Compound & Space group & experimental value & Theory & Remark & Result \\
\hline
HgBeSe$_{2}$ & No. 122 & - & HSE06 & - & calculated E$_{g}$ (direct) 1.89 eV; crystal density 6.85 g/cm³; E$_{hull}$ (compound itself excluded from the hull) 34 meV/atom \\
TiO$_{2}$ (titanium dioxide) & No. 15 & TiO2 (anatase, I41/amd): smallest direct gap = 3.5 eV & HSE06 & - & calculated E$_{g}$ (direct) 5.23 eV \\
MnTe (manganese telluride) & No. 216 & MnTe (zincblende, F-43m): band gap = 3.2 eV (film) & HSE06 & - & calculated E$_{g}$ (direct) 2.79 eV \\
Sr$_{2}$LaScO$_{5}$ & No. 123 & - & r2SCAN & - & calculated E$_{g}$ (direct) 3.25 eV \\
Mg$_{3}$MnFe$_{4}$Mo$_{4}$O$_{16}$ & No. 8 & - & r2SCAN+U & - & calculated E$_{g}$ (direct) 1.22 eV \\
NiAl$_{2}$O$_{5}$ & No. 2 & - & r2SCAN+U & - & calculated E$_{g}$ (direct) 1.63 eV \\
CdSbAs & I212121 & - & HSE06+D3 & - & calculated E$_{g}$ (direct) 1.34 eV; crystal density 6.53 g/cm³ \\
NaAg$_{2}$Fe$_{5}$S$_{9}$ & No. 4 & - & HSE06 & - & calculated E$_{g}$ (direct) 1.43 eV \\
Fe$_{3}$TaO$_{7}$ & No. 166 & - & r2SCAN+U+rVV10 & - & calculated E$_{g}$ (direct) 1.85 eV \\
perovskite erbium manganite & - & ErMnO3 (hexagonal, P63cm): band gap = 1.6 eV (approximate value, p-type) & HSE06 & 4f levels left out & calculated E$_{g}$ (direct) 3.05 eV \\
SiO$_{2}$ (silica) & No. 122 & SiO2 (P42/mnm): optical gap = 8.75 eV (single crystal, 290 K, optical absorption threshold) & HSE06 & - & calculated E$_{g}$ (direct) 7.72 eV \\
NaCd$_{2}$InS$_{4}$ & No. 155 & - & HSE06 & - & calculated E$_{g}$ (direct) 2.54 eV; calculated band gap including spin-orbit coupling 2.54 eV \\
GeAs$_{2}$Se$_{5}$ & No. 4 & - & r2SCAN+rVV10 & - & calculated E$_{g}$ (direct) 1.13 eV \\
ordered K$_{0.5}$Li$_{0.5}$O & No. 67 & - & r2SCANh & - & calculated E$_{g}$ (direct) 5.40 eV; crystal density 2.62 g/cm³; E$_{hull}$ (compound itself excluded from the hull) 50 meV/atom \\
Ca2Ga(CN2)2N & P21/m & - & r2SCAN & - & calculated E$_{g}$ (direct) 2.40 eV \\
BiO$_{2}$ (bismuth dioxide) & No. 15 & optical gap = 2.0 eV (at an unstated temperature) & r2SCAN & - & calculated E$_{g}$ (direct) 1.74 eV \\
BaNi$_{2}$HfO$_{6}$ & No. 8 & - & r2SCAN+U & - & calculated E$_{g}$ (direct) 0.44 eV \\
MgZrO$_{3}$ (magnesium zirconate) & No. 161 & - & HSE06 & - & calculated E$_{g}$ (direct) 6.46 eV \\
W$_{3}$As$_{4}$Se$_{12}$ & No. 157 & - & HSE06 & - & calculated E$_{g}$ (direct) 0.93 eV; calculated band gap including spin-orbit coupling 0.78 eV \\
full-Heusler Fe$_{2}$HfSi & - & - & HSE06 & - & calculated E$_{g}$ (direct) 2.05 eV; calculated band gap including spin-orbit coupling 1.96 eV \\
CuPd$_{2}$F$_{6}$ & No. 14 & - & r2SCAN & - & calculated E$_{g}$ (direct) 1.27 eV \\
SnMo2O5 & P-1 & - & r2SCAN+rVV10 & - & calculated E$_{g}$ (direct) 0.98 eV \\
ScGeBO$_{5}$ & No. 144 & - & r2SCAN & - & calculated E$_{g}$ (direct) 4.48 eV \\
Re$_{3}$Se$_{4}$F & No. 2 & - & HSE06 & - & calculated E$_{g}$ (direct) 2.05 eV; calculated band gap including spin-orbit coupling 1.75 eV \\